cubic Ge(110) slab (space group #206), H-passivated thin film, t = 9.8 Å by r²SCAN => ionization energy 4.40 eV
AlSb (space group F-43m), (110) surface, 6.6 Å film by revPBE+D3 (remark: doubtful: the gap is so narrow that the bands may be crossed or inverted) => theoretical smallest direct gap 0.510 eV; vs measured: bulk AlSb (F-43m): smallest direct gap 2.22 eV
Au3CuSn4 (space group C2/m), (100) surface, 5.4 Å film by PBEsol => surface energy 1.00 J/m2
S$_5$SeTi$_3$, neutral titanium vacancy (V$_{Ti}$) (next to 5 S and 1 Se) in a sheet, cell size N$_{atoms}$ = 27 by r²SCAN (remark: doubtful: the average over energy may be far from the value at the Fermi level itself, and can even change the other way) => density of states within about 0.4 eV of the Fermi level 0.023 states/eV per atom